1. Ba-Pd-Cu compound Ba2PdCu (space group R3m, #160): DFT (PBEsol) (remark: without LO-TO splitting) top zone-centre optical mode 170 cm⁻¹
2. InAl5AsSb5 (space group P3m1), +1.5% biaxial strain in the (11-20) plane: DFT-LDA cell volume per atom 29 Å³ per atom
3. Ti2MoNi (space group Fm-3m), on the lattice of Ti2MoAl: SCAN DOS near EF (about ±0.2 eV) 0.475 states/eV per atom, mean carrier speed at the Fermi energy 3.354 10⁵ m/s, spin polarisation near the Fermi level 18.72 %, maximum site-projected spin moment 0.355 μ_B
4. cubic spinel germanium(IV) nitride, at 5 gigapascals: DFT (PBEsol) low-frequency dielectric constant 15 [measured: Ge3N4 (amorphous): static permittivity 8 (film, vapor deposited, average over growth temperatures)]
5. copper indium gallium selenide Cu2InGaSe4 (space group I-4, #82): GAM (remark: without LO-TO splitting) top zone-centre optical mode 203 cm⁻¹
6. CSbO3 (space group R-3m, #166), same cell size and shape as CBiO3: rVV10 lowest optical phonon frequency at Γ (imaginary shown as negative) -140.9 cm⁻¹
7. Ru-Al compound RuAl2 (space group Cmcm, #63): DFT-LDA DOS near EF (about ±0.2 eV) 0.365 states/eV per atom, ΔE relative to I4/mmm 58.73 meV atom⁻¹
8. Ca-Al-La compound CaAl2La (space group Fm-3m, #225): vdW-DF-cx (remark: doubtful: it includes the strain energy of another functional's geometry) ΔEf -0.3 eV per atom
9. copper cadmium gallium telluride CuCd2GaTe4 (space group I-42m, #121): PET-OMat-S (machine-learned potential) ΔEf -0.4 eV per atom
10. Hf3ZrSn2 (space group P-4m2): r2SCAN meta-GGA cell volume per atom 22 Å³ per atom
11. MnFeSi8 (space group Cmmm): DFT-LDA (remark: doubtful) maximum site-projected spin moment 0.000 μ_B
12. SrPt3In2 (space group P6/mmm): DFT (PBEsol) (remark: without LO-TO splitting) top zone-centre optical mode 217 cm⁻¹
13. V6CoSe2 (space group P-62m): r2SCAN meta-GGA ΔEf -0.2 eV per atom
14. titanium zirconium platinum sulfide TiZrPtS6 (space group P3m1, #156): HSE06+D3(BJ) elastic constant C13 18.05 GPa, elastic constant C33 54.69 GPa, elastic constant C44 23.68 GPa, polycrystalline Poisson's ratio ν (Hill average) 0.206
15. Cu-Ni-Pt compound Cu2NiPt (space group P4/mmm, #123): HSE06 hybrid DFT elastic constant C33 218.4 GPa, elastic constant C44 83.42 GPa, polycrystalline Poisson's ratio ν (Hill average) 0.367, polycrystalline longitudinal sound velocity 4.444 km s⁻¹, transverse sound velocity vt of the polycrystalline aggregate 2.039 km s⁻¹, Debye temperature derived from elastic moduli 295.2 K
16. Ga3InP2Sb2 (space group R3m, #160), +3% shear deformation between [11-20] and [1-100]: r2SCAN meta-GGA total energy per atom referenced to zero strain 2.449 meV atom⁻¹, shear stress 1.036 GPa
17. Pd-Ni-Ga compound PdNi2Ga (space group P4/mmm, #123), +1.6% isotropic strain within the (110) plane: DFT (PBEsol) lowest optical phonon frequency at Γ (imaginary shown as negative) 115.2 cm⁻¹
18. Sr4S3O (space group C2/m, #12): r2SCAN meta-GGA hole eff. mass (directional harmonic avg.) 0.571 mₑ
19. hafnium nickel germanide Hf6NiGe2 (space group P-62m, #189), ε_[0001] = -1%, uniaxial: r2SCAN meta-GGA lattice constant a 7.503 Å, c 3.484 Å, D_calc 12.46 g/cc, mean nearest-neighbour (NN) spacing 2.731 Å, shortest bond length from Hf to its first coordination sphere 2.562 Å, maximum first-shell Hf–neighbour separation r_max 3.484 Å
20. Al6As5Sb (space group P3m1, #156), -1.5% isotropic strain within the (0001) plane: r2SCAN meta-GGA lowest optical phonon frequency at Γ (imaginary shown as negative) 42.26 cm⁻¹, mean phonon thermal conductivity κph at a temperature of 300 K 48.09 W/(m K), in-plane (⊥ c) lattice thermal conductivity at 300 K 56.77 W/(m K), average lattice thermal conductivity of the isotopically pure crystal at 300 K 48.49 W/(m K)
21. orthorhombic lanthanum scandate: r2SCAN meta-GGA (remark: without LO-TO splitting) top zone-centre optical mode 669 cm⁻¹
22. magnesium hafnium indium nitride MgHf4InN2 (space group P-6m2, #187), same cell size and shape as MgTi4InN2: r2SCAN+SOC DOS near EF (about ±0.2 eV) 0.357 states/eV per atom
23. Cd2MgBeTe2Se2 (space group Cmm2, #35): r2SCAN+D3(BJ) electron effective mass m* 0.17 mₑ
24. Ti-Mo-Ni-Au compound TiMoNiAu (space group P4mm, #99): DFT (PBEsol) ΔEf -0.2 eV per atom
25. Hg3ZnSeTe3 (space group Pmm2): rev-vdW-DF2 cell volume per atom 33 Å³ per atom
26. MgZnS2 (space group I-42d), +1% uniaxial strain along [110]: HSE06 hybrid DFT calculated energy band gap 3.8 eV
27. SrNb2O6 (space group C2/m): HSE06 hybrid DFT calculated energy band gap 5.2 eV [measured: SrNb2O6 (P21/c): band gap 4.18 eV (powder, UV-vis diffuse reflectance absorption edge)]
28. Br2ICl (space group C2/m, #12): rVV10 (remark: doubtful: it relaxed to a cell whose proportions differ from the given one's by over 8%; without LO-TO splitting) top zone-centre optical mode 239 cm⁻¹
29. Nb-Pt-Al compound Nb2PtAl3 (space group P3m1, #156): BLYP cell volume per atom 17 Å³ per atom
30. Al5P2AsBi2 (space group I-4m2, #119), same cell size and shape as Al5P2AsSb2: GW (G0W0@r2SCAN) calculated min. direct gap 1.062 eV
31. Co-Pt-Al compound Co3PtAl4 (space group R3, #146): r2SCAN meta-GGA DOS near EF (about ±0.4 eV) 0.595 states/eV per atom, spin polarisation near the Fermi level -34.28 %, frequency of the highest optical mode at Γ in the computed cell 403.7 cm⁻¹, maximum site-projected spin moment 0.977 μ_B, ΔE_mix vs. P213 PtAl and P213 CoAl -19.92 meV atom⁻¹
32. Sb4Se3 (space group Pnma, #62), at 2 gigapascals: rVV10 (remark: without LO-TO splitting) top zone-centre optical mode 189 cm⁻¹